{"compound": "4H-stannic sulfide", "system": "at 4.5 gigapascals", "method": "PBEsol on HSE06 bands+SOC", "electron mobility (directional average, 300 K) [cm²/(V s)]": 172.7, "electron mobility (⊥ c, 300 K) [cm²/(V s)]": 162.7, "electron mobility along the c axis at room temperature [cm²/(V s)]": 192.8, "directionally averaged hole mobility at room temperature [cm²/(V s)]": 27.69, "basal-plane μp at room temperature [cm²/(V s)]": 7.114, "mobility of holes in the c direction at room temperature [cm²/(V s)]": 68.85, "measured": "SnS2 (P-3m1): electron mobility 46 cm²/(V s) (single crystal, 298 K, n-type, vapor transport, annealed 500 C in <1 atm sulfur); SnS2 (P-3m1) at ambient pressure: electron mobility 51.5 cm²/(V s) (295 K, Hall mobility, highest value in a review's table)"}
{"compound": "HfIrPtNi", "space_group": "No. 47", "system": "using the TiIrPtNi cell parameters", "method": "r²SCAN", "D(E) averaged from about 0.2 eV below to about 0.2 eV above EF [states/eV per atom]": 0.427, "mean Fermi velocity ⟨vF⟩ [10⁵ m/s]": 4.156, "spin polarization near the Fermi level [%]": -42.69, "maximum local spin moment [μB]": 0.464}
{"compound": "MgAuAs", "space_group": "P63mc", "method": "PBEsol", "remark": "without LO-TO splitting", "top zone-centre optical mode [cm-1]": 217}
{"compound": "InGaSb", "space_group": "No. 194", "method": "WC", "remark": "doubtful: it includes the strain energy of another functional's geometry", "alloy formation enthalpy from the P63/mmc parent compounds In₂Sb and Ga₂Sb [meV/atom]": 4.254}
{"compound": "SrBiAsO₆", "space_group": "No. 149", "system": "(0001) in-plane biaxial strain of -2.4%", "method": "PBEsol", "V/N [Å3/atom]": 13.8}
{"compound": "Ga₈P₄As₃Sb", "space_group": "No. 156", "system": "using the In₈P₄As₃Sb cell parameters", "method": "PET-MAD-S 1.6+D3(BJ) (machine-learned potential)", "remark": "without LO-TO splitting", "top zone-centre optical mode [cm-1]": 301}
{"compound": "pyrite-type magnesium dioxide", "system": "(001) in-plane biaxial strain of -1.5%", "method": "optB88-vdW", "strain energy [meV/atom]": 3.206, "average in-plane stress (σxx + σyy)/2 (tensile > 0) [GPa]": -4.293}
{"compound": "Mg2Au3Zn3", "space_group": "Amm2", "method": "PBEsol", "V/N [Å3/atom]": 16.4}
{"compound": "Cs₂PbClI₅", "space_group": "No. 107", "method": "PBEsol", "V/N [Å3/atom]": 42.0}
{"compound": "RaPdCl₆", "space_group": "No. 166", "method": "LAK", "V/N [Å3/atom]": 26.8}
{"compound": "AlB2-type vanadium diboride", "space_group": "No. 191", "system": "-1.5% [0001] uniaxial strain", "method": "r²SCAN", "unit-cell parameter a [Å]": 2.992, "unit-cell parameter c [Å]": 2.969, "crystallographic density Dx [g/cc]": 5.235, "⟨dNN⟩ [Å]": 1.911, "shortest B–neighbor distance in the first coordination shell [Å]": 1.727, "maximum distance from B to its first-shell neighbors [Å]": 1.727, "measured": "unstrained VB2 (AlB2 type, P6/mmm): a = 3, c = 3.05 Å (approximate), density 5.1 g/cm³ (X-ray density)"}
{"compound": "Ta₂PtAl₃", "space_group": "No. 156", "method": "r²SCAN-L", "calculated band gap Eg [eV]": 0.00}
{"compound": "K₂ZrH₆", "space_group": "No. 189", "method": "WC", "enthalpy of formation [eV atom⁻¹]": -0.47}
{"compound": "Ca₃ZnAl₃Cd₂", "space_group": "No. 189", "method": "HSE06", "calculated band gap Eg [eV]": 0.00}
{"compound": "ordered Si₀.₅Sn₀.₅", "space_group": "No. 187", "system": "(0001) in-plane biaxial strain of +1.6%", "method": "rSCAN", "remark": "doubtful: the gap is so narrow that the bands may be crossed or inverted", "calculated band gap Eg [eV]": 0.14}
{"compound": "CoRh₃Si₈", "space_group": "No. 221", "method": "MS-B86bl", "enthalpy of formation [eV atom⁻¹]": -0.45}
{"compound": "HfTaNbC2", "space_group": "Imm2", "system": "+2% biaxial strain in the (001) plane", "method": "LDA", "D(E) averaged from about 0.2 eV below to about 0.2 eV above EF [states/eV per atom]": 0.340}
{"compound": "Rb₂Ca₂PAs", "space_group": "No. 99", "method": "r²SCAN", "conduction-band effective mass [m_e]": 0.27}
{"compound": "Sr₄MgAsP₇", "space_group": "No. 8", "method": "PBEsol", "remark": "doubtful", "static k value": 19.0}
{"compound": "ordered AlP₀.₅As₀.₅", "space_group": "No. 11", "method": "evGW0@r²SCAN", "calculated smallest direct gap [eV]": 1.008}
{"compound": "YSeF (yttrium selenide fluoride)", "space_group": "No. 129", "method": "AM05", "conduction-band effective mass [m_e]": 0.73}
{"compound": "LaAuGa2", "space_group": "R-3m", "method": "HSE06", "elastic-constant Debye temperature TD [K]": 251.9}
{"compound": "Cs₂KAuF₆", "space_group": "No. 225", "method": "OFR2", "remark": "doubtful: a missing or small moment may come from starting with too little spin, or none", "D(E) averaged from about 0.2 eV below to about 0.2 eV above EF [states/eV per atom]": 1.034}
{"compound": "HfZr₂S₅Se", "space_group": "No. 156", "method": "rVV10", "conduction-band effective mass [m_e]": 0.67}